Simulation summary

Compound; Symmetry; System; Theory; Remark; Result; experiment
Cd5S2SeTe2; I-4m2; -1.2% uniaxial strain parallel to [001]; Stillinger-Weber (force field); -; "energy relative to the unstrained structure 0.756 meV atom⁻¹; axial stress under uniaxial loading (tensile positive) -0.694 GPa"; -
InScO3; R3m; -; PBEsol; -; hole effective mass (harmonic mean over directions) 0.689 mₑ; -
CuInO2; P4mm; at 8 GPa; PBE; -; "average DOS within approximately ±0.2 eV of the Fermi level 0.269 states/eV per atom; mean magnitude of the group velocity on the Fermi surface 6.041 10⁵ m/s"; -
W3MoO12; P4; -3% uniaxial strain parallel to [001]; PBE0@PBE; -; calculated band-gap energy 2.67 eV; -
HfSSe; P21/m; -; HSE06@PBE; -; calculated direct band gap 1.700 eV; -
GeSiN2O; Cc; biaxially strained by -3% in the (001) plane; PBE; -; "hole effective mass (harmonic mean over directions) 2.442 mₑ; average in-plane normal stress (+ tensile, − compressive) -7.019 GPa"; -
ScInN2; R-3m; -; r2SCAN; doubtful: it includes the strain energy of another functional's geometry; ΔE_f -1.05 eV atom⁻¹; -
TaCoTi; P3m1; -; EAM (force field); -; "elastic stiffness coefficient c44 33.53 GPa; ν_H 0.401; isotropic aggregate V_P 4.232 km/s; polycrystalline transverse sound velocity 1.720 km/s; Debye temperature from elastic wave velocities 232.2 K"; -
GeSO3; P21/m; -; PBEsol; doubtful; mean atomic volume 14.7 Å^3/atom; -
CaMnSnO4; Imma; +3% uniaxial strain parallel to [100]; MACE-MPA-0 (machine-learned potential); -; "energy relative to the unstrained structure 4.423 meV atom⁻¹; axial stress under uniaxial loading (tensile positive) 3.303 GPa"; -
GeBi2Ga2Te7; P3m1; 3 GPa; r2SCAN+rVV10; doubtful: the average over energy may be far from the value at the Fermi level itself, and can even change the other way; average DOS within approximately ±0.4 eV of the Fermi level 0.278 states/eV per atom; -
Pb2Zr2Se3Te3; Amm2; -; PBEsol; -; ΔE_f -0.67 eV atom⁻¹; -
CdZnSSe; P3m1; -; GW (G₀W₀@PBEsol); -; calculated direct band gap 1.886 eV; Cd0.5Zn0.5S0.5Se0.5 (wurtzite, P63mc): band gap 2.43 eV (film, 300 K, optical transmission)
PbBi; C2/m; -0.5% uniaxial strain parallel to [100]; PBE; -; "unit cell dimension a 15.85 Å; b lattice parameter 4.758 Å; c-axis lattice parameter 7.448 Å; theoretical density 9.880 g/cc; average nearest-neighbor distance 3.196 Å; minimum first-shell distance around Pb 3.160 Å"; -
Ru2NiSi6; Immm; -; PBE; -; "theoretical density 5.514 g/cc; average nearest-neighbor distance 2.351 Å; unit cell dimension a 3.851 Å; b lattice parameter 6.029 Å; c-axis lattice parameter 11.14 Å; mean Ru-site bond distance (CN = 8) 2.478 Å"; -
WSnS4; P-6m2; biaxially strained by -1.2% in the (0001) plane; PBE+D3(BJ); doubtful: the gap is so narrow that the bands may be crossed or inverted; calculated direct band gap 1.223 eV; -
TaVO5; Pm; -; r2SCAN; doubtful; electron band mass 0.80 mₑ; -
10H-ZnS; P63mc; biaxially strained by +0.8% in the (10-10) plane; HSE06@PBE; -; calculated band-gap energy 3.32 eV; unstrained ZnS (phase not stated): band gap 3.6 eV (bulk)
2H-TaS2; -; -; PBE+D3(BJ); -; mean atomic volume 18.9 Å^3/atom; volume 19.18 Å³/atom (diffraction)
LaNbSe4; P-4m2; -; MACE-MPA-0 (machine-learned potential); doubtful; ΔE_f -0.99 eV atom⁻¹; -
RbKCo2F8; Pmmn; -; PBE+U; -; magnetization M 0.00 μ_B/atom; -
GePbCSn; P3m1; -; PBEsol; -; average DOS within approximately ±0.2 eV of the Fermi level 0.318 states/eV per atom; -
PbSnI4; R-3m; -; rVV10; -; calculated band-gap energy 1.78 eV; -
MnFe2Co; R-3m; -; MACE-MPA-0 (machine-learned potential); -; "elastic stiffness coefficient c44 48.73 GPa; ν_H 0.343; isotropic aggregate V_P 4.870 km/s; polycrystalline transverse sound velocity 2.380 km/s; Debye temperature from elastic wave velocities 356.2 K"; -